First-principles data

MoV$_2$SnSrO$_{11}$ (Cc) by r2SCAN → formation energy per atom -2.44 eV atom⁻¹
Nb$_{12}$Ta$_3$Ba$_2$O$_{32}$ (R3) by r2SCAN → formation energy per atom -2.93 eV atom⁻¹
RhSbAs (P2$_1$/c) by r2SCAN → formation energy per atom -0.56 eV atom⁻¹
Hg$_7$Ca$_5$O$_{12}$ (C2/c) by r2SCAN0 → formation energy per atom -1.61 eV atom⁻¹
MoScC$_2$ (R-3m) by r2SCAN → formation energy per atom -0.44 eV atom⁻¹
Cu2BeSiS4 (I-42m) by r2SCAN → formation energy per atom -0.70 eV atom⁻¹
Be$_2$LiBO$_4$ (Pc) by r2SCAN → formation energy per atom -2.73 eV atom⁻¹
In$_2$AsSe (P-3m1) by HSE06+D3 → formation energy per atom -0.40 eV atom⁻¹
NiHoC$_2$ (Amm2) by r2SCAN → formation energy per atom -0.47 eV atom⁻¹
TiLi$_2$O$_3$ (Cmc2$_1$) by r2SCAN+U → formation energy per atom -2.80 eV atom⁻¹ [observed: TiLi2O3 (C2/c): formation enthalpy = -1670 kJ/mol]
MnRu$_2$Ge (Fm-3m) by r2SCAN → formation energy per atom -0.35 eV atom⁻¹
Cs2SnSb2 (Ibam) by r2SCAN → formation energy per atom -0.53 eV atom⁻¹
Re$_2$LuPr$_2$CsO$_{12}$ (R-3) by r2SCAN0 → formation energy per atom -2.61 eV atom⁻¹
BaLiN (P2$_1$3) by r2SCAN+rVV10 → formation energy per atom -0.59 eV atom⁻¹
orthorhombic perovskite MnCaO$_3$ by r2SCAN+U → formation energy per atom -2.54 eV atom⁻¹ [observed: formation enthalpy = -1238 kJ/mol, or -2.566 eV/atom (powder)]
Sc$_3$O$_2$S$_2$ (P-6m2) by r2SCAN → formation energy per atom -2.98 eV atom⁻¹
TlPO3 (P-421c) by r2SCAN → formation energy per atom -1.99 eV atom⁻¹
In4Te7Se3 (Pm) by r2SCAN+rVV10 → formation energy per atom -0.38 eV atom⁻¹
Ge9O3N10 (P21/m) by r2SCAN → formation energy per atom -0.47 eV atom⁻¹
SnNi$_2$Hf$_2$ (P4$_2$/mnm) by r2SCAN → formation energy per atom -0.58 eV atom⁻¹
MoSi2CN3 (R3m) by r2SCAN → formation energy per atom -0.61 eV atom⁻¹
Tc$_2$MoSi (P4/mmm) by PBEsol → formation energy per atom -0.25 eV atom⁻¹
ZrCl$_2$ (P6$_3$/mmc) by r2SCAN+D4 → formation energy per atom -2.02 eV atom⁻¹ [observed: ZrCl2 (phase not stated): formation enthalpy = -120 kcal/mol (single crystal, 298.15 K)]
LiSi$_3$B (Pnma) by r2SCAN → formation energy per atom 0.01 eV atom⁻¹
Ga$_6$Mg$_5$O$_{14}$ (Pmma) by r2SCAN → formation energy per atom -2.45 eV atom⁻¹
TaTiGdCaO$_7$ (Imma) by r2SCAN → formation energy per atom -3.48 eV atom⁻¹
Co2Ge3Te3 (R-3) by r2SCAN+rVV10 → formation energy per atom -0.15 eV atom⁻¹
HfW6O12 (R-3) by r2SCAN → formation energy per atom -2.13 eV atom⁻¹
GeSe2 (P-3m1) by r2SCAN+rVV10 → formation energy per atom -0.17 eV atom⁻¹ [observed: GeSe2 (phase not stated): formation enthalpy = -93.2 kJ/mol (single crystal, 298.15 K, mean of two discrepant calorimetric methods, uncertainty 12 kJ/mol, fluorine combustion)]
Mg$_{16}$La$_2$Li (R3m) by r2SCAN → formation energy per atom -0.08 eV atom⁻¹
calcium ferrite-type TiScNaO$_4$ by r2SCAN → formation energy per atom -3.24 eV atom⁻¹
In$_{11}$AuRb$_6$Cs$_2$ (R-3c) by r2SCAN → formation energy per atom -0.30 eV atom⁻¹